{"formula": "CuH", "sg": "P6₃mc", "xc": "rev-vdW-DF2", "V/N [Å³/atom]": 8, "experimental value": "volume 8.36 Å³/atom (diffraction)"}
{"formula": "Ni₂OTi₄", "sg": "Fd-3m", "xc": "r2SCAN+D4", "V/N [Å³/atom]": 13, "experimental value": "volume 12.98 Å³/atom (diffraction)"}
{"formula": "AgZr₂", "sg": "I4/mmm", "xc": "BLYP", "V/N [Å³/atom]": 22, "experimental value": "volume 21.08 Å³/atom (diffraction)"}
{"formula": "B₅BaKO₉", "sg": "P2₁/c", "xc": "rVV10", "V/N [Å³/atom]": 12, "experimental value": "volume 12.29 Å³/atom (296 K, diffraction)"}